Computed values

Within PET-OMat-S (machine-learned potential), the Fe-Co-Ni compound FeCoNi in P3m1 is found to have a minimum optical phonon frequency ω$_{min}$ at the Γ point (imaginary modes negative) of 100.2 cm^-1.
Within PET-OMat-S (machine-learned potential), a neutral missing S atom in Ga$_2$S$_2$Te in I4$_1$md (vs. pure elements, 30 atoms/cell) is found to have a formation enthalpy of 2.11 eV.
A neutral missing Bi atom in Bi-Pd compound BiPd in P6$_3$/mmc (calculated in a cell of 32 atoms) was studied in DFT (PBEsol), where its mean radial shift ⟨Δr⟩ of the defect's first neighbours (negative if inward) equals 0.012 Å and its maximum host-atom displacement Δr$_{max}$ equals 0.072 Å.
Within r2SCAN meta-GGA, the (010) surface of Al4PAs3 in Cm (6.0 Å film) is found to have an electron affinity (EA) of 4.36 eV.
Within DFT (PBE), Al$_6$As$_4$SbP in Cm (remark: doubtful) is found to have an electron effective mass of 0.33 mₑ.
Within HSE06@PBE, the (110) surface of Na4H3F in P4/mmm (4.8 Å film) is found to have a theoretical min. direct gap of 4.200 eV.
Ga substituting for Sn in Pt-Au-Sn compound PtAuSn$_2$ in P$\bar{3}$m1 (1-in-18 replacement) was studied in r2SCAN meta-GGA, where its density of states N(E) averaged over approximately E$_F$ ± 0.4 eV equals 0.390 states/eV per atom.
Within PBE+D3(BJ), Ti substituting for La in 2H-LaBr2 in P63/mmc (1 in 8) is found to have a density of states N(E) averaged over approximately E$_F$ ± 0.4 eV of 0.570 states/eV per atom, a spin polarization around the Fermi energy of -10.40 %, a M$_{tot}$ per cell of 1.963 μ_B and a largest atomic spin magnetic moment of 1.401 μ_B.
the Mn-Fe-Ni compound MnFeNi in I4mm was studied in MEAM (force field), where its elastic stiffness c44 equals 69.58 GPa, its Poisson's ratio (Voigt–Reuss–Hill average) equals 0.350, its aggregate compressional wave velocity V$_P$ equals 5.412 km s⁻¹, its v$_t$ (polycrystal) equals 2.603 km s⁻¹ and its Debye temperature (elastic) equals 383.0 K.
A sheet of GeBi2Se2Te2 in R3m (2 layers) was studied in r2SCAN+rVV10 (remark: doubtful), where its electron affinity (EA) equals 5.19 eV.
Within DFT-LDA, a nanosheet of MoWS$_2$Te$_2$ in Cm (N = 2 layers) is found to have an electron effective mass of 0.47 mₑ.
A neutral O vacancy in stishovite (SiO2) in P42/mnm (24-atom cell) was studied in PBE0@PBE, where its theoretical largest energy gap near the Fermi level equals 5.396 eV and its theoretical HOMO-LUMO energy gap ΔE$_{HL}$ equals 5.396 eV. When undoped SiO2 (P42/mnm) is measured, the optical gap is 8.75 eV (single crystal, 290 K, optical absorption threshold).